Compound  Symmetry  Case  Theory  Remark  Result  measured
N₄Ru₃Zr  C2/m  -  LDA  -  heat of formation -0.5 eV atom⁻¹  -
AlMn₈Nb₃  P3m1  ε_biax = -2% in the (0001) plane  PBE  -  out-of-plane strain ε⊥ for the (0001) orientation 2.036 %  -
zinc-blende GaAs  F-43m  -  PBE  -  calculated direct band gap 0.146 eV  band gap = 1.43 eV (sphalerite, at Γ)
MoNbS₃Se  P3m1  -0.5% uniaxial deformation along [11̄00]  GFN1-xTB (tight binding)  -  density of states within about 0.2 eV of the Fermi energy 0.781 states/eV per atom; E_strain 0.120 meV atom⁻¹; uniaxial stress σ (positive in tension) -0.601 GPa  -
Cd6HgTe7  R3m  -  PBE  -  heat of formation -0.4 eV atom⁻¹  -
HfN₂Ti  P6̄m2  ε_biax = -2% in the (101̄0) plane  PBEsol  doubtful  E_strain 17.50 meV atom⁻¹  -
Al₄MoTi  Amm2  biaxially strained by +2% in the (010) plane, cell otherwise fixed  PBEsol  -  density of states within about 0.2 eV of the Fermi energy 0.667 states/eV per atom; E_strain 10.41 meV atom⁻¹; average in-plane stress (tensile positive) 5.497 GPa  -
Ga₅InN₆  Cm  -  r2SCAN  -  density ρ 6.266 g cm⁻³; mean NN distance 1.960 angstrom; length of lattice vector a 12.00 angstrom; b lattice parameter 3.242 angstrom; c-axis length 7.723 angstrom; β (conventional cell) 105.1 °  -
Ge₂O₈TiZr  P2  ε_biax = -1.5% in the (001) plane  MACE-MPA-0+D3(BJ) (machine-learned potential)  -  mean atomic volume 12 Å³/atom  -
CdO₂Zn  Cm  +1% uniaxial deformation along [010]  PBE  doubtful: the gap is so narrow that the bands may be crossed or inverted  calculated band gap 0.0 eV  -
S₈Sn₃Ti  R3̄m  -  PW91  -  electron band mass 0.65 m_e  -
AlGa₂Sb₃  I4̄m2  -  PBEsol  -  compression modulus 52 GPa  -
wurtzite magnesium selenide  P6₃mc  -  GW (G0W0@PBE)  -  calculated direct band gap 4.047 eV  MgSe (zinc blende, F-43m): band gap = 4.05 eV (300 K)
GaN₄Sc₂Y  Cm  -  revTPSS  doubtful: it includes the strain energy of another functional's geometry  heat of formation -1.4 eV atom⁻¹  -
MoTe₄W  P6̄m2  -  rVV10  -  shear modulus (VRH average) 27.68 GPa; Hill Young's modulus EH 67.63 GPa; single-crystal elastic constant C11 117.2 GPa; single-crystal elastic constant C12 28.79 GPa; single-crystal elastic constant C13 14.23 GPa  -
Al₆Ni₆RuSc₄  Im3̄m  -  PBE  -  largest on-site spin moment 0.000 μB  -
MoSe₆W  Pmma  pressure: 0.5 GPa  PBE+D3(BJ)  -  mean atomic volume 31 Å³/atom  -
Se₄TiZr  P4̄m2  -  MACE-MPA-0 (machine-learned potential)  -  mean atomic volume 23 Å³/atom  Se4TiZr (P2/m): volume = 23.13 Å³/atom (diffraction)
Hf2SSe3  P3m1  -  LDA  -  calculated direct band gap 1.089 eV  Hf2SSe3 (alloy, P-3m1): band gap = 1.35 eV (300 K, optical absorption edge)
stannic selenide  -  2D sheet  PBE  -  work function 5.9 eV  -
AlGa₃O₆  R3  biaxially strained by +3% in the (0001) plane, cell otherwise fixed  PET-OMAD-S (machine-learned potential)  -  E_strain 27.13 meV atom⁻¹; average in-plane stress (tensile positive) 14.43 GPa  -
Si₂Sn  Imma  -  GFN1-xTB (tight binding)  -  mean atomic volume 25 Å³/atom  -
cubic double perovskite strontium magnesium tungstate  -  -  revTPSS  doubtful  harmonic average of the effective mass of holes over crystal directions 1.333 m_e  -
Co₃Fe₄Pd  Im3̄m  under +3.6% shear between [001] and [110]  LDA  -  mean NN distance 2.404 angstrom; smallest first-neighbour distance of palladium 2.404 angstrom; longest Pd bond length in the first coordination shell 2.487 angstrom  -
tellurium  Pbam  pressure: 4 GPa  PBEsol  doubtful: differences from other cells or methods may come from unequal k-meshes, smearings or other settings  density of states within about 0.4 eV of the Fermi energy 0.545 states/eV per atom; relative enthalpy ΔH vs. the Pm3̄m polymorph 3.75 meV atom⁻¹  -
AgCoF₆Mn  P321  -  r2SCAN  -  total magnetic moment per atom 0.8 Bohr magnetons per atom  -
hafnium(IV) sulfide  -  2D sheet  PBEsol  -  CBM depth below vacuum 5.2 eV  -
MoO₉RuW  P4mm  ε_biax = +1% in the (110) plane  PBE  doubtful  density of states within about 0.4 eV of the Fermi energy 0.311 states/eV per atom  -
Co5Ge2Si3  P4/mmm  at 6 GPa  r2SCAN  -  density of states within about 0.2 eV of the Fermi energy 0.308 states/eV per atom; spin polarization near the Fermi level -15.68 %; largest on-site spin moment 0.908 μB  -
GeSi  P6₃/mmc  -  GFN1-xTB (tight binding)  -  mean atomic volume 23 Å³/atom  -
SSeW  Cm  biaxially strained by +1.6% in the (100) plane, cell otherwise fixed  LDA  -  harmonic average of the effective mass of holes over crystal directions 0.678 m_e  -
MoW₂Zr  P2/m  pressure: 10 GPa  LDA  -  density of states within about 0.2 eV of the Fermi energy 0.712 states/eV per atom; average Fermi velocity 5.396 10⁵ m/s  -